First-principles data

Nd1 Ni1 O3 (space group Pm-3m, #221) (at 3 GPa) was studied in DFT (PBEsol), where its volume equals 10.3 Å³/atom. As measured, Nd1 Ni1 O3 (Pnma) at ambient pressure has a volume of 11.04 Å³/atom (diffraction).